Formula, Space group, System, expt., Theory, ΔH_f [eV/atom]
Sr₃YTi₂O₈, "P4mm, tetragonal", -, -, r2SCAN, -3.34
VO, R-3m, -, "VO (cubic, Fm-3m): formation enthalpy -432 kJ/mol", PBE+U, -2.04
O, "C2/m, monoclinic", -, -, r²SCAN+D4, -0.07
Ba3NiPuO6, R-3c, -, -, r2SCAN, -2.74
Rh2O3(II)-type Fe₂O₃, -, -, "Fe2O3 (α, R-3c): formation enthalpy -824.2 kJ/mol, or -1.708 eV/atom (298 K)", HSE06, -1.69
K2ZnI4, P21/m, -, -, PBE, -1.13
PrNiSi₂, "Cmcm, orthorhombic", -, -, PBE, -0.81
ZrNbRu2, Fm-3m, -, -, r2SCAN, -0.45
Cs2ZnMn2Te4, P42/nnm, -, -, r²SCAN+rVV10, -0.90
LaZnI, "P3̄m1, trigonal", -, -, r²SCAN+rVV10, -1.02
Y₃Pt₂HgPb₃, "I4̄m2, tetragonal", spin polarisation off, -, r2SCAN, -0.85
V4O7, P-1, -, "formation enthalpy -2692 kJ/mol (powder, 298.15 K, combustion calorimetry)", HSE06, -2.66
Zn₂PtO₄, "Imma, orthorhombic", -, -, PBE, -1.02
EuCo2Al9, P6/mmm, -, -, r2SCAN, -0.40
Li₂CuGa, "P4/nmm, tetragonal", -, -, r2SCAN, -0.24
Cs₂BaVI₆, "P31c, trigonal", -, -, PBE, -1.29
Rb₂CuAuC₄, "P3̄m1, trigonal", -, -, r2SCAN, 0.23
Mn₂Mo₃O₁₁, "C2, monoclinic", -, -, r²SCAN+U, -1.96
InTeF₇, "P1̄, triclinic", -, -, r²SCAN+rVV10, -2.46
Mg₂MnTiO₆, "R3, rhombohedral", -, -, PBE, -2.53
SbPO₂F₆, "P1̄, triclinic", -, -, r²SCAN+D4, -2.49
SrLa4Bi4Te, I4/mmm, -, -, r2SCAN, -1.44
Rb₂Te, "P6₃/m, hexagonal", -, -, r²SCAN+rVV10, -1.08
BaAg₂PbS₃, "R3̄m, rhombohedral", -, -, HSE06, -0.88
TlLuF₆, "R3̄, rhombohedral", -, -, r2SCAN, -3.13
NaCa3VN4, P-1, -, -, PBE, -0.97
ZnTeO₃, "Pbca, orthorhombic", -, "formation enthalpy -717.4 kJ/mol, or -1.487 eV/atom (crystalline)", r2SCAN, -1.33
MgHfS₃, "Fddd, orthorhombic", -, -, r2SCAN, -1.69
Ba2MnReO6, R-3m, -, -, r²SCAN+U, -2.52
KCdSb, P63/mmc, -, -, r2SCAN, -0.52
CsMgI₃, "Pm3̄m, cubic", -, -, r2SCAN, -1.43
NaFeBr₄, "P2₁2₁2₁, orthorhombic", -, -, r²SCAN+rVV10, -1.05